Zr2VCN2 in P3m1, No. 156 was studied in DFT (PBEsol), where its C33 equals 452.3 GPa, its C44 equals 195.4 GPa, its intraband plasma frequency ωp (isotropic average) equals 4.368 eV, its unscreened plasma energy in the basal plane equals 4.478 eV, its Drude plasma energy ħω_p along the c axis equals 4.138 eV and its ρ × λ (directional average) equals 12.61 10⁻¹⁶ Ω m².

hexagonal diamond Si in P63/mmc (+1.6% uniaxial strain along [11-20]) was studied in DFT (PBEsol) (remark: without LO-TO splitting), where its highest optical phonon frequency at Γ equals 499 cm^-1. Measurements on unstrained Si (4-layer polytype, P63/mmc) find a highest zone-centre phonon of 516 cm⁻¹ (powder, Raman at room temperature).

half-Heusler NiScSb (+1.5% biaxial strain in the (001) plane) was studied in DFT (PBEsol), where its energy difference ΔE with respect to the unstrained lattice equals 5.845 meV/atom and its average in-plane stress (tensile positive) equals 3.430 GPa.

Within DFT (PBEsol), zinc-blende CdSe in F-43m is found to have a cell volume per atom of 28.0 Å3/atom. In experiments on CdSe (P63mc), the volume is 28.05 Å³/atom (diffraction).

Cs2AgSbCl6 double perovskite in Fm-3m was studied in DFT (PBEsol) (remark: without LO-TO splitting), where its highest optical phonon frequency at Γ equals 269 cm^-1. Measurements on Cs2AgSbCl6 (Fm-3m) find a highest zone-centre phonon of 288 cm⁻¹ (powder, Raman).

Within DFT (r2SCAN), hcp scandium in P63/mmc, No. 194 (-4.5% uniaxial strain along [0001], other dimensions held) is found to have an ab-plane ρ × λ of 14.07 10⁻¹⁶ Ω m², a c-axis resistivity–mean free path product of 5.063 10⁻¹⁶ Ω m², an energy difference ΔE with respect to the unstrained lattice of 16.84 meV/atom and a σ (uniaxial, tension positive) of -4.944 GPa.

Within DFT (PBE), ordered Hf0.25Zr0.75C in P4/mmm, No. 123 is found to have a calculated band-gap energy of 0.00 eV.

Within DFT (r2SCAN), Ag2InGa in P4/mmm (on the lattice of Ag2InSn) is found to have an ab-plane ρ × λ of 8.569 10⁻¹⁶ Ω m² and a c-axis resistivity–mean free path product of 10.07 10⁻¹⁶ Ω m².

Within mBJ, rhombohedral aluminum fluoride (at 2.5 GPa) is found to have a calculated smallest valence-to-conduction band gap at the same k-point of 11.48 eV. As measured, AlF3 (R-3c) at ambient pressure has a band gap of 11.0 eV (approximate value).

hcp magnesium in P63/mmc, No. 194 (at 1 GPa) was studied in LAK, where its average vF equals 10.47 10⁵ m/s.

C49 hafnium disilicide was studied in PET-OMAD-S (machine-learned potential), where its incompressibility equals 133 GPa.

Within DFT (r2SCAN), GaRu2Ta3 in P4/mmm, No. 123 (remark: without LO-TO splitting) is found to have a highest optical phonon frequency at Γ of 220 cm^-1.

Within DFT (PBEsol), beta-cobalt aluminide is found to have a resistivity ρ at 300 K of 3.8 μΩ cm. Experiment gives CoAl (Pm-3m) a resistivity of 16.6 μΩ cm.

pyrite iron disulfide (at 5 GPa) was studied in DFT (PBE), where its average electron effective mass equals 0.36 m_0.

Nb2CGa in P63/mmc, No. 194 (on the lattice of Nb2CP) was studied in DFT (PBEsol), where its mean density of states in a window of roughly ±0.2 eV centred on EF equals 0.349 states/eV per atom.

Within DFT (PBEsol), Pd2Cd3 in P-3m1 is found to have a mean density of states in a window of roughly ±0.2 eV centred on EF of 0.382 states/eV per atom, a Hill shear modulus of 24.39 GPa, a Young's modulus (Voigt–Reuss–Hill average) of 67.77 GPa, a C11 of 138.4 GPa, a C12 of 91.96 GPa and a C13 of 67.44 GPa.